DFT results

When pyrite-type silicon diphosphide is calculated with BEEF-vdW, the volume is 15.7 Å³/atom. Experiment gives it a volume of 15.36 Å³/atom (diffraction).